| Compound | Symmetry | Case | Functional | Remark | Result | measured |
|---|---|---|---|---|---|---|
| VSn(10-10) surface | P6/mmm, #191 | t_film = 12.5 Å | LDA | - | density of states within about 0.2 eV of the Fermi energy 0.816 states/eV per atom | - |
| CaAgSb | Pnma | (010) surface, 6.8 Å film | HSE06 | doubtful: it includes the strain energy of another functional's geometry | surface energy γ 0.74 J/m2 | - |
| CaIrO3-type magnesium metagermanate | - | Se_Ge, on 1 of 6 sublattice sites | r2SCAN | - | lattice constant a 2.858 Å; lattice parameter b 9.444 Å; c 7.004 Å; mean distance between the dopant and its 6 nearest neighbours 2.051 Å; volumetric strain based on volume per atom 3.925 % | - |
| wurtzite-stannite copper cadmium germanium sulfide | Pmn21, #31 | Bi_Ge, on 1 of 4 sublattice sites | WC | - | calculated widest DOS gap near the Fermi level E_F 0.598 eV; calculated energy gap between occupied and unoccupied states 0.000 eV | undoped Cu2CdGeS4 (orthorhombic wurtzite-like, Pmn21): band gap 2.05 eV (quoted from earlier experiment) |
| Cd4Al6O12Te | I-43m | Hg substituting for Al, 1 in 12 | HSE06 | doubtful: it includes the strain energy of another functional's geometry | ΔE_sub 10.05 eV | - |
| Ga2Ge2O7(010) surface | C2/m, #12 | t_film = 4.3 Å | PBEsol | - | surface energy γ 1.15 J/m2 | - |
| ZrCuGa(100) surface | Pnma, #62 | t_film = 6.5 Å | PBEsol | - | work function φ 4.61 eV | - |
| magnesium pyrovanadate(110) surface | C2/m, #12 | t_film = 15.1 Å | PBEsol | - | surface energy γ 0.63 J/m2 | - |